Computed values

compound & symmetry & system & theory & remark & result & lab value \\
\hline
triclinic Si$_{10}$O$_{19}$ & #1 & - & r2SCAN & - & smallest splitting between the lowest and next conduction bands near the conduction band minimum 0.57 eV; smallest separation ΔE$_{min}$ to the next band for near-edge hole states 1.31 eV; absolute CBM offset between spin channels 0.00 eV; energy separation between the VBM and the opposite-spin valence band edge 0.00 eV; larger of the average electron and hole effective masses 0.88 mₑ; ratio of the larger to the smaller of the average electron and hole effective masses 1.03 & - \\
AuCdSn & F-43m & - & PBEsol & - & phonon contribution to the resistivity at room temperature along the best-conducting axis, including spin-orbit effects 8.54 micro-ohm cm; resistivity anisotropy ρ$_{max}$/ρ$_{min}$ with SOC 1; Ziman electron-phonon resistivity at 77 K with SOC 1.77 micro-ohm cm; temperature coefficient of resistivity (TCR) due to electron-phonon scattering at room temperature, including spin-orbit interaction 0.34 % per K; electron transport lifetime τ$_{tr}$ at room temperature (Drude model, SOC included) 13.5 fs; PBEsol+SOC intraband plasma frequency 6.52 eV & - \\
orthorhombic SrF$_2$ & #62 & - & r2SCAN & - & ΔH$_f$ -4.21 eV/atom & SrF2 (Fm-3m): formation enthalpy = -1216.3 kJ/mol, or -4.202 eV/atom (298 K) \\
tetragonal CaMgPd & #129 & wavelength: 800, thickness: 10 & PBEsol, for the best-conducting or the mean polarisation & - & lowest plasmon energy for the electric field along the most conductive direction or averaged over directions 6.75 eV & - \\
rhombohedral ScSiTe$_3$ & #148 & - & G0W0 with spin-orbit coupling & - & calculated bandgap energy 1.45 eV & - \\
chalcopyrite AgAlSe$_2$ & #122 & - & r2SCAN+rVV10, averaged at 300 K & - & direction-averaged hole mass 1.13 mₑ & - \\
orthorhombic CaSi$_2$H$_4$I$_2$ & #42 & - & G0W0 with spin-orbit coupling & - & calculated bandgap energy 4.40 eV & - \\
trigonal TlPd$_2$S$_3$ & #164 & - & r2SCAN & - & ε$_∞$ 16.06; frequency of the softest optical mode at the Brillouin-zone center 41 cm^-1; highest optical phonon frequency for q → 0 including the nonanalytic term 333 cm^-1 & - \\
hexagonal CsTaWN$_4$ & #173 & temperature: 300 & r2SCAN & - & fractional four-phonon contribution to the inverse lifetime of heat-carrying phonons at room temperature from Boltzmann transport theory at the r2SCAN level 32 %; r2SCAN BTE mean free path Λ$_{50}$ at 50% thermal conductivity accumulation at room temperature 2.8 nm & - \\
orthorhombic NaHgPO$_4$ & #63 & - & r2SCAN & - & volumetric mass density 5.95 g/cm^3; cohesive energy 4.22 eV/atom & - \\
mixed-valence perovskite CsAuI$_3$ & - & - & r2SCAN+rVV10 & - & ΔH$_f$ -0.82 eV/atom & - \\
tetragonal CsPd$_5$BiS$_2$ & #107 & - & r2SCAN+rVV10 & - & ΔH$_f$ -0.46 eV/atom & - \\
trigonal ZrSeS & #156 & - & r2SCAN & - & r2SCAN electronic dielectric constant 10.60 & - \\
rhombohedral K$_2$Ti(OH)$_6$ & #148 & - & r2SCAN, of the electrons alone, at long wavelengths & - & real part of the refractive index 1.731; Δn 0.072 & - \\
orthorhombic LiSrLaSe$_3$ & #44 & - & r2SCAN+rVV10 & - & ΔH$_f$ -2.08 eV/atom & - \\
orthorhombic YGe & #62 & - & r2SCAN & - & ΔH$_f$ -0.98 eV/atom & - \\
NaAlSiS4 & I222 & - & r2SCAN & without LO-TO splitting & ω$_{max}$(Γ) 571 cm^-1 & - \\
pyrite-type PdSe$_2$ & - & - & PBEsol with the coupling to phonons & - & electronic specific heat coefficient γ 8.04 mJ/(mol K²) & - \\
tetragonal Ca$_2$RhH$_6$ & #139 & - & r2SCAN & - & total magnetic moment per atom 0.00 μB per atom & - \\
monoclinic NaSbTe$_2$ & #15 & - & HSE06 & - & calculated direct band gap 0.77 eV & NaSbTe2 (alloy, Fm-3m): band gap = 0.47 eV \\
Li5Hg2Bi5 & I4mm & - & r2SCAN+rVV10 & - & ΔE vs. competing phases 19 meV per atom; total DOS at the Fermi energy 0.27 per eV per atom & - \\
hexagonal La$_3$VSb$_5$ & #193 & - & PBEsol, at 300 K with vibrations & - & V(300 K) from PBEsol including phonons 26.69 Å3/atom & - \\
tetragonal CsRb$_2$SiF$_7$ & #127 & - & r2SCAN & - & volumetric mass density 4.08 g/cm^3; ΔE vs. competing phases -5 meV per atom; cohesive energy 4.51 eV/atom & - \\
rhombohedral CuCrSe$_2$ & #160 & - & HSE06 & - & volume per atom 19.3 Å3/atom & volume = 18.89 Å³/atom (diffraction) \\
monoclinic GePSe & #5 & - & r2SCAN+rVV10, averaged at 300 K & - & direction-averaged hole mass 1.14 mₑ & - \\
rhombohedral Hg$_3$SiF$_6$ & #148 & - & HSE06 & - & calculated bandgap energy 2.93 eV & - \\
orthorhombic CdInCl$_3$ & #62 & - & r2SCAN+rVV10 & - & ΔH$_f$ -1.27 eV/atom & - \\
tetragonal TlInTe$_2$ & #140 & - & r2SCAN+rVV10 & - & minimum optical vibrational frequency 22 cm^-1; highest optical phonon frequency for q → 0 including the nonanalytic term 189 cm^-1 & - \\
tetragonal MgCdS$_2$ & #122 & - & HSE06+D3 & - & calculated direct band gap 3.37 eV; volumetric mass density 3.61 g/cm^3 & - \\
antiperovskite Li$_3$HS & - & - & r2SCAN+rVV10 & - & volumetric mass density 1.66 g/cm^3; ΔE vs. competing phases 51 meV per atom; cohesive energy 3.10 eV/atom & - \\
Be(N3)Br & C2/m & - & r2SCAN+rVV10 & - & static k value 4.5 & - \\
trigonal Ba$_2$Pd & #164 & - & r2SCAN & - & ΔH$_f$ -0.45 eV/atom & - \\